DFT results

Ru4Ni2Al3Ga3 [I4/mmm]
functional: OFR2
atomic volume: 13 Å3/atom

Mn6MoW2 [Fmmm]
functional: DFT (PBEsol)
remark: doubtful: it relaxed to a cell whose proportions differ from the given one's by over 8%
atomic volume: 12 Å3/atom

Sc2Te [I4/mmm], +1.5% biaxial strain in the (001) plane
functional: BEEF-vdW
atomic volume: 23 Å3/atom

Zr2HfTi [P4/mmm, tetragonal]
functional: PBEsol+SOC
atomic volume: 21 Å3/atom

K2CsAs [Fm-3m, cubic]
functional: DFT-LDA
atomic volume: 32 Å3/atom

La2Mn2O3S2 [I4/mmm]
functional: HSE06 hybrid DFT
remark: not the ground state
atomic volume: 17 Å3/atom

GaFe2Ge [Fm-3m, cubic]
functional: revTPSS
atomic volume: 11 Å3/atom

MgCdInBi [Pmmm]
functional: SevenNet-0 (machine-learned potential)
atomic volume: 27 Å3/atom

Ga3Te2 [C2/m, monoclinic]
functional: HSE06 hybrid DFT
atomic volume: 25 Å3/atom

In5NP2As2 [R3m]
functional: GFN1-xTB (tight binding)
atomic volume: 25 Å3/atom

AlZn2Au4 [I4/mmm, tetragonal]
functional: r2SCAN meta-GGA
atomic volume: 17 Å3/atom

SnCoCl5F [P1, triclinic]
functional: HSE06 hybrid DFT
atomic volume: 22 Å3/atom

K2GaBiO4 [P2/m]
functional: MACE-MPA-0 (machine-learned potential)
atomic volume: 15 Å3/atom

In3Ga2AlAs6 [P3m1]
functional: r2SCAN meta-GGA
atomic volume: 26 Å3/atom

MoP [P-6m2], -2% biaxial strain in the (11-20) plane
functional: HISS
atomic volume: 14 Å3/atom
experimental value: unstrained MoP (P-6m2): volume = 14.35 Å³/atom (diffraction)

KAs3 [I4/mcm, tetragonal]
functional: DFT-LDA
atomic volume: 28 Å3/atom

GeO2 (germanium(IV) oxide) [P21/c, monoclinic]
functional: r2SCAN meta-GGA
atomic volume: 15 Å3/atom
experimental value: GeO2 (P42/mnm): volume = 9.22 Å³/atom (diffraction)

Au3GeBi2 [I4/mmm, tetragonal]
functional: OFR2
atomic volume: 23 Å3/atom

In2OsTi [F-43m, cubic]
functional: DFT (PBEsol)
atomic volume: 17 Å3/atom

AlFe2Mn [Fm-3m, cubic]
functional: DFT (PBEsol)
remark: not the ground state
atomic volume: 11 Å3/atom

RuPd5 [P-62m]
functional: DFT (PBEsol)
remark: doubtful: two programs disagree under PBEsol
atomic volume: 14 Å3/atom

InGaK2O4 [P2/m, monoclinic]
functional: DFT (PBEsol)
atomic volume: 13 Å3/atom

YZr4O9 [P1], at 5 GPa
functional: PET-OMat-S (machine-learned potential)
atomic volume: 12 Å3/atom

AlZn2Ba2 [C2/m, monoclinic]
functional: SOGGA
atomic volume: 28 Å3/atom

Zn3MgO4 [Cmmm, orthorhombic], -3.6% uniaxial strain parallel to [100]
functional: PET-MAD-S 1.6 (machine-learned potential)
atomic volume: 9 Å3/atom

Ti3AlC [Pm-3m], -1.2% biaxial strain in the (001) plane
functional: HSE06 hybrid DFT
atomic volume: 14 Å3/atom

W4La2SiGe3C2 [I4mm, tetragonal], -1.6% uniaxial strain parallel to [110]
functional: HSE06 hybrid DFT
atomic volume: 16 Å3/atom

Ta3MoC4 [Pmmm]
functional: HSE06 hybrid DFT
atomic volume: 11 Å3/atom

BiHfTi2 [P4/mmm, tetragonal]
functional: LAK
atomic volume: 21 Å3/atom

Be2CdZnSe2S2 [C2]
functional: HSE06 hybrid DFT
atomic volume: 20 Å3/atom

InKH2F4 [I422, tetragonal]
functional: vdW-DF2
atomic volume: 15 Å3/atom

BiSnIn2Au [P3m1, trigonal]
functional: OFR2
atomic volume: 27 Å3/atom